DFT results

rev-vdW-DF2 run on ordered W0.5Mo0.5Se2 in P-6m2, no. 187, +1.6% biaxial strain in the (0001) plane (remark: without LO-TO splitting) finished: top optical phonon = 338 cm-1
DFT (PBEsol) run on FeCoPtNi in Pmm2, no. 25 finished: lattice constant a = 2.611 Å, lattice constant b = 3.506 Å, lattice constant c = 5.216 Å, density = 12.82 g/cm³, mean distance to the nearest neighbour = 2.499 Å
LAK run on bcc Fe in Im-3m, no. 229, +2.4% uniaxial strain along [001], other dimensions held finished: net moment = 2.62 μB/atom; vs observed: unstrained Fe (bcc, Im-3m): saturation moment per atom 2.219 μB
GFN1-xTB (tight binding) run on ordered AlP0.25As0.75 in R3m, no. 160, on the lattice of Ga4PAs3 (remark: without LO-TO splitting) finished: top optical phonon = 362 cm-1
DFT (PBEsol) run on ordered Sn0.0625Ge0.0625Si0.875 in P-42m, no. 111 finished: energy of formation = 0.04 eV/atom
DFT (PBEsol) run on ordered Cd0.5Zn0.5Te in R3m, no. 160, -4.5% biaxial strain in the (0001) plane finished: strain normal to the (0001) plane = 3.349 %
r2SCAN+D3(BJ) run on HfPtS4 in P2/m, no. 10, +3% biaxial strain in the (100) plane finished: lattice constant a = 5.630 Å, lattice constant b = 3.702 Å, lattice constant c = 6.123 Å, density = 6.532 g/cm³, mean distance to the nearest neighbour = 2.454 Å, shortest distance from S to its first shell of neighbours = 2.431 Å
r2SCAN meta-GGA run on Zr3Te2S in R32, +1.6% biaxial strain in the (0001) plane (remark: without LO-TO splitting) finished: top optical phonon = 247 cm-1
GFN1-xTB (tight binding) run on SnSi5C6 in P3m1, no. 156 finished: elastic constant C13 = 82.82 GPa, elastic constant C33 = 425.6 GPa, elastic constant C44 = 96.19 GPa
DFT-LDA run on PdBr2 in R-3m, no. 166, on the lattice of NiBr2 finished: density of states within about 0.2 eV of the Fermi level = 1.375 states/eV per atom, mean Fermi velocity = 2.887 10⁵ m/s, shear modulus (Hill average) = 9.68 GPa, Young's modulus (Hill average) = 27.21 GPa, elastic constant C11 = 72.28 GPa, elastic constant C12 = 48.60 GPa
GFN1-xTB (tight binding) run on ordered Ge0.4Si0.6C in P3m1, no. 156, -1.5% biaxial strain in the (0001) plane finished: energy relative to the unstrained cell = 7.615 meV/atom, mean in-plane stress, positive in tension = -7.118 GPa
PET-OMat-S (machine-learned potential) run on CrTi3ZrN5 in I4mm, no. 107, -0.8% biaxial strain in the (001) plane finished: volume = 10.0 Å³/atom
PBE0@PBE run on Sb4Se3S3 in Pmn21, -2.4% biaxial strain in the (010) plane finished: computed smallest direct gap = 1.914 eV; vs observed: Sb4Se3S3 (alloy, Pnma): band gap 1.33 eV (nanostructure, optical absorption)
DFT (PBE) run on 1T-CrTe2 finished: net moment = 0.85 μB/atom; vs observed: saturation moment per atom 0.5667 μB
r2SCAN meta-GGA run on Ca2FePO6 in Cmc21, no. 36 finished: net moment = 0.00 μB/atom
optB88-vdW run on L12 FeNi3 in Pm-3m, no. 221, +1.5% uniaxial strain along [001], other dimensions held finished: density of states at the Fermi level = 0.804 states/eV per atom, spin polarisation near the Fermi level = -62.81 %, largest spin moment on one atom = 2.855 μB, energy relative to the unstrained cell = 2.192 meV/atom, uniaxial stress, positive in tension = 4.054 GPa; vs observed: unstrained FeNi3 (Pm-3m): ordered moment 2.75 μB (for Fe, neutron diffraction)